Calculated properties

formula & space group & system & lab value & method & calculated least direct gap [eV] \\
\hline
B20 RuGe & P213 & - & band gap = 0.15 eV (B20 cubic, ceramic, electrical resistivity) & revPBE+D3 & 0.26 \\
cubic perovskite Cl₃CsSn & - & geometry from r2SCAN plus rVV10 nonlocal correlation & band gap = 2.83 eV (cubic perovskite, powder, 300 K, UV-visible diffuse reflectance) & HLE17 & 1.78 \\
spherocobaltite (CCoO₃) & - & - & - & RPBE & 0.84 \\
calcite-type BGaO₃ & - & at the r2SCAN geometry & - & G0W0@r2SCAN & 7.31 \\